First-principles data

[SevenNet-l3i5 (machine-learned potential)] NaH₂P₃O₉ in P1̄: bulk modulus B_0 = 28 GPa
[optB88-vdW] CsCl-type SiRu in Pm3̄m: bulk modulus B_0 = 238 GPa
[PET-OMat-S (machine-learned potential)] NiCoMn₂ in Pmmm: bulk modulus B_0 = 173 GPa
[PET-MAD-S 1.6 (machine-learned potential)] Hf₃ZrSi₄ in Pm: bulk modulus B_0 = 137 GPa
[PET-OMat-S (machine-learned potential)] NbTaP₂ in Cm: bulk modulus B_0 = 195 GPa
[PET-MAD-S 1.6 (machine-learned potential)] SnZnN₂ in R3m: bulk modulus B_0 = 140 GPa
[PET-OMAD-S+D3(BJ) (machine-learned potential)] Ga₈Se₇S in Pm: bulk modulus B_0 = 39 GPa
[rev-vdW-DF2] AlN in P-6m2: bulk modulus B_0 = 103 GPa; vs measured: AlN (wurtzite, P63mc): bulk modulus 220 GPa
[DFT (PBEsol)] Bi₃Sb in Pm: bulk modulus B_0 = 39 GPa
[EAM (force field)] Cu₂TiZr in P4mm: bulk modulus B_0 = 119 GPa
[MACE-MPA-0 (machine-learned potential)] PtIrNbW in Pmm2: bulk modulus B_0 = 311 GPa
[PET-OMat-S (machine-learned potential)] Mo₄ZrHfN₆ in R3: bulk modulus B_0 = 291 GPa
[DFT (PBEsol)] SiGe in P6₃/mmc: bulk modulus B_0 = 82 GPa
[PET-MAD-S 1.6 (machine-learned potential)] CsGeI₂Br in P4/mmm: bulk modulus B_0 = 21 GPa
[MACE-MPA-0 (machine-learned potential)] Mn2SiB in Pmn21: bulk modulus B_0 = 177 GPa
[AM05] AuPt₃ in Pm3̄m: bulk modulus B_0 = 254 GPa
[DFT (PBEsol)] CuAu-ordered Ga₂PAs: bulk modulus B_0 = 77 GPa
[DFT (PBEsol)] Sn₂GeSiO₈ in Pm: bulk modulus B_0 = 220 GPa
[DFT (PBEsol)] InLi in Pm3̄m: bulk modulus B_0 = 36 GPa; vs measured: bulk modulus 46 GPa (β-brass type, high-pressure phase, zero-pressure value from fit)
[DFT (PBEsol)] LiNa₃Br₄ in P4̄3m: bulk modulus B_0 = 16 GPa
[SevenNet-l3i5 (machine-learned potential)] TiSi₄C₅ in R3m: bulk modulus B_0 = 175 GPa
[MACE-MPA-0 (machine-learned potential)] Fe₂BiTiO₆ in R3: bulk modulus B_0 = 124 GPa
[PBE+D3(BJ)] GaInS₂ in P6̄m2: bulk modulus B_0 = 31 GPa
[MACE-MPA-0+D3(BJ) (machine-learned potential)] GaInTe₂ in P6̄m2: bulk modulus B_0 = 22 GPa
[PET-OMat-S (machine-learned potential)] InAl2Bi3 in P3m1: bulk modulus B_0 = 35 GPa
[PET-OMat-S+D3(BJ) (machine-learned potential)] InSbSeTe2 in R3m: bulk modulus B_0 = 34 GPa
[rigid-ion Morse (force field)] ZnCoO₂ in P3m1 (remark: not the ground state): bulk modulus B_0 = 133 GPa
[rigid-ion Morse (force field)] cubic ZrSrO₃, P = 4.5 GPa: bulk modulus B_0 = 205 GPa; vs measured: ZrSrO3 (Pnma) at ambient pressure: bulk modulus 157 GPa (powder, quoted from McKnight et al. and Knight and Bull)
[r2SCAN meta-GGA] BaSr3 in Fm-3m: bulk modulus B_0 = 11 GPa
[PET-OMat-S (machine-learned potential)] Al₂Ga₃In₃As₈ in P3m1: bulk modulus B_0 = 55 GPa
[PET-MAD-S 1.6 (machine-learned potential)] InAgRbCsCl₆ in F4̄3m: bulk modulus B_0 = 30 GPa
[PET-MAD-S 1.6 (machine-learned potential)] cubic ZrN: bulk modulus B_0 = 209 GPa; vs measured: bulk modulus 248 GPa